Computed values

crystal	space group	system	functional	remark	result	lab value
SnS2	Fd-3m	(001) surface, 10.4 Å film	PET-MAD-S 1.6 (machine-learned potential)	-	surface energy γ 0.42 J m-2	-
monoclinic SnGeSTe	Cm	-	PET-MAD-S 1.6 (machine-learned potential)	-	lowest optical phonon frequency at Γ (imaginary shown as negative) 71.01 cm⁻¹	-
cubic Co3Ag	Pm-3m	-	WC	doubtful: it includes the strain energy of another functional's geometry	ΔHf 0.37 eV atom⁻¹	-
NaO3Br	P213	-	r²SCAN	doubtful	ΔHf -0.68 eV atom⁻¹	formation enthalpy -334 kJ/mol (at 298 K, from a table of selected values)
HfIrSi2	Pmn21	-	revPBE	-	calculated E_gap 0.00 eV	-
orthorhombic PtPdNi2(110)	Pmmm	6.5 Å thin film	MACE-MPA-0 (machine-learned potential)	-	surface energy γ 1.63 J m-2	-
3R-WS2	R3m	ultrathin sheet, 4-layer slab	PBE+D3(BJ)	-	cleavage energy 0.59 J m-2	-
rhombohedral Al7P4As3	R3m	neutral arsenic vacancy (site 3 of 3), 42-atom cell, chemical potentials of the pure elements	r²SCAN	doubtful: it includes the strain energy of another functional's geometry	defect formation energy 4.58 eV	-
LiNO2	Imm2	(010) surface, 12.9 Å film	HSE06@PBE	-	calculated E_gap 3.81 eV	-
orthorhombic IrIn2	Fddd	-	LDA	doubtful: it includes the strain energy of another functional's geometry	ΔHf -0.17 eV atom⁻¹	-
PtGeO3	Cc	(010) surface, 5.9 Å film	GGA-PBEsol	-	ionization potential (IP) 5.98 eV	-
orthorhombic CsKPO3F	Pnma	-	GGA-PBEsol	doubtful	orientationally averaged effective hole mass (harmonic average) 5.053 m_e	-